calcite-type gallium orthoborate by PBE0@PBE => calculated bandgap energy 6.33 eV
BiI [P63/mmc] by r2SCAN+D3(BJ) => calculated bandgap energy 0.00 eV; vs experiment: BiI (C2/m): band gap 0.14 eV (ARPES on cleaved)